EuAgSeF (P4/nmm): theory against experiment

Volume
- calculated, HSE06: 20.25 Å³/atom
- calculated, PET-OMat-S (machine-learned potential): 20.07 Å³/atom
- calculated, r2SCAN: 19.72 Å³/atom
- calculated, PBEsol: 18.79 Å³/atom
- calculated, SevenNet-l3i5 (machine-learned potential): 20.29 Å³/atom
- calculated, SevenNet-0 (machine-learned potential): 20.22 Å³/atom
- calculated, SOGGA: 18.44 Å³/atom
- calculated, BEEF-vdW: 20.91 Å³/atom
- lab: 19.89 Å³/atom (293 K, diffraction)

Band gap
- calculated, PBEsol+SOC: 0.00 eV
- calculated, LDA+U: 0.46 eV
- calculated, PBEsol+U: 0.49 eV
- calculated, r2SCAN: 0.00 eV
- calculated, HSE06: 1.15 eV
- calculated, SOGGA: 0.00 eV
- calculated, LDA (VWN): 0.00 eV
- calculated, MGGAC: 0.00 eV
- calculated, PBEsol: 0.00 eV
- calculated, BEEF-vdW: 0.00 eV
- calculated, r2SCAN+SOC: 0.00 eV
- lab: 2.11 eV (powder, diffuse reflectance spectroscopy)

Lattice constant c
- calculated, PBEsol: 9.108 Å
- lab: 9.218 Å (293 K, diffraction)
- lab: 9.218 Å (powder, Rietveld refinement)